First-principles data

crystal  space group  system  experiment  functional  remark  result
ScLiRb2H6  #225  -  -  MACE-MPA-0 (machine-learned potential)  -  formation energy -0.32 eV/atom
stishovite (silicon dioxide)  #136  -  optical gap = 8.75 eV (single crystal, 290 K, optical absorption threshold)  HSE06@PBE  -  calculated smallest direct gap 7.516 eV
BaAg2Si  R3m  -  -  vdW-DF2  doubtful: it includes the strain energy of another functional's geometry  formation energy -0.09 eV/atom
Al2In3PSb4  #5  ε_biax = -3% in the (001) plane  -  GW (G0W0@r2SCAN)  -  calculated smallest direct gap 1.446 eV
Mo5Ta3  #123  -  -  SG4  -  volume 16.1 Å³/atom
BiZnSrSb  #139  -  -  PET-OMat-S (machine-learned potential)  -  bulk modulus 38 GPa
Hf2ZrSn2Se10  P-3m1  -1% biaxial strain in the (0001) plane  -  HSE06+D3  -  calculated smallest direct gap 1.691 eV; energy relative to the unstrained cell 1.931 meV/atom; mean in-plane stress, positive in tension -1.435 GPa
Cu3CoTi4  #25  -  -  DFT (PBEsol)  -  density of states within about 0.2 eV of the Fermi level 0.779 states/eV per atom
Sr2CaLaNi8  R3m  at 4 GPa  -  r2SCAN meta-GGA  -  lattice constant a 5.081 Å; lattice constant c 24.93 Å; density 7.362 g/cm³; mean distance to the nearest neighbour 2.668 Å; shortest distance from Ca to its first shell of neighbours 2.956 Å; longest distance from Ca to its first shell of neighbours 3.086 Å
AlHg2RbTe4  #23  -  -  vdW-DF-cx  -  calculated band gap 1.31 eV
Ag5Sn  R32  -  -  r2SCAN meta-GGA  -  volume 18.2 Å³/atom
In3FeZr2  #194  -  -  HSE06 hybrid DFT  not the ground state  density of states within about 0.4 eV of the Fermi level 0.457 states/eV per atom; spin polarisation near the Fermi level -19.34 %
Mn2CaC2  #70  spin-unpolarized  -  DFT (PBEsol)  -  calculated band gap 0.00 eV
AuAgSrSiTe3Se  #1  -  -  SCAN  doubtful: it includes the strain energy of another functional's geometry  formation energy -0.60 eV/atom
CsOsF6  R-3m  -  -  OFR2  -  largest spin moment on one atom 2.154 μB
CuAg9  #12  +2% strain applied along the [001] axis  -  DFT (PBEsol)  -  calculated band gap 0.00 eV
Sn4CuAu2Ni  #12  -  -  r2SCAN meta-GGA  -  density of states within about 0.2 eV of the Fermi level 0.329 states/eV per atom
Cu2KRb3Sb2  #6  -  -  GLLB-SC  doubtful  hole mass (harmonic mean over directions) 2.455 m_e
Hg2AuAg3O8  #2  -  -  r2SCAN meta-GGA  -  mean electron effective mass 2.90 m_e
CsBrCl2 (caesium dichlorobromide)  #194  ε_biax = +1% in the (0001) plane  -  TASK  -  calculated band gap 3.46 eV
NiRu8  #139  -  -  HSE06 hybrid DFT  -  volume 13.0 Å³/atom
PtHf2Se3Te3  #8  -  -  HSE12  -  calculated band gap 0.90 eV
RhCo3Ni2Ga6  I4/mmm  on the lattice of RhCo3Ni2Al6  -  HISS  doubtful  largest spin moment on one atom 1.684 μB
Cu3Lu3SeS5  #157  -  -  HSE06 hybrid DFT  -  calculated smallest direct gap 3.030 eV; hole mass (harmonic mean over directions) 0.955 m_e